DFT results

BaLa2O2 (I4/mmm) was studied in DFT-PBEsol, where its average volume per atom equals 33.0 A^3/atom.

BiNb4Sc4As3 (Amm2) was studied in DFT-PBEsol, where its average volume per atom equals 18.9 A^3/atom.

Within PET-MAD-S 1.6 (machine-learned potential), AgLiK2Se2 (P-4m2) is found to have an average volume per atom of 25.6 A^3/atom.

Within DFT-PBEsol, MoW2Ge3Si3 (Amm2) is found to have an average volume per atom of 14.1 A^3/atom.

InSb3S2Te4 (Pm) was studied in PET-OMAD-S+D3(BJ) (machine-learned potential), where its average volume per atom equals 27.1 A^3/atom.

Within PET-OMAD-S+D3(BJ) (machine-learned potential), In3GaTe2S2 (Pm) is found to have an average volume per atom of 27.4 A^3/atom.

Within DFT (LDA), AgCu3Zn4 (R-3m) is found to have an average volume per atom of 12.8 A^3/atom.

In experiments on NbO (Pm-3m), the volume is 12.44 Å³/atom (diffraction). Within DFT (r2SCAN), niobium monoxide (Pm-3m) is found to have an average volume per atom of 12.5 A^3/atom.

Within hybrid DFT (HSE06), K2CsCl3 (Immm) is found to have an average volume per atom of 36.0 A^3/atom.

Within MACE-MPA-0 (machine-learned potential), OsCr3S4 (P-1) is found to have an average volume per atom of 14.2 A^3/atom.

CsSe3 (P-1) was studied in DFT-PBEsol, where its average volume per atom equals 33.8 A^3/atom.

Zr3Ti2N5 (Immm) was studied in PET-MAD-S 1.6 (machine-learned potential), where its average volume per atom equals 11.2 A^3/atom.

Within DFT (LDA), Na4SiCN4 (C2/m) is found to have an average volume per atom of 13.4 A^3/atom.

Pt3RhRu4 (P4mm) was studied in DFT (r2SCAN), where its average volume per atom equals 14.2 A^3/atom.

Al2Mg2S2Se3 (P-3m1) was studied in HSE06+D3, where its average volume per atom equals 22.0 A^3/atom.

Hg4CdSe4Te (I-4m2) was studied in Stillinger-Weber (force field), where its average volume per atom equals 29.1 A^3/atom.

In2Au5Co (Pm) was studied in DFT-PBEsol, where its average volume per atom equals 17.1 A^3/atom.

Ta3HfSb4 (R3) was studied in mBEEF, where its average volume per atom equals 19.6 A^3/atom.

Hf3Ti3GeSi2 (P-62m) was studied in DFT (r2SCAN), where its average volume per atom equals 17.3 A^3/atom.

Within DFT-PBEsol, ZnAuRh2Ba4 (P-6m2) is found to have an average volume per atom of 35.9 A^3/atom.

Mg4RhNi (P4/mmm) was studied in DFT-PBEsol, where its average volume per atom equals 16.6 A^3/atom.

Within EAM (force field), PtCu2 (P-3m1) is found to have an average volume per atom of 12.5 A^3/atom.

Within DFT-PBEsol, CoCuLuAs2 (F222) is found to have an average volume per atom of 15.5 A^3/atom.

Experiment gives CuO (C2/c) a volume of 10.13 Å³/atom (diffraction). cupric oxide (I4/m) was studied in DFT (r2SCAN), where its average volume per atom equals 11.3 A^3/atom.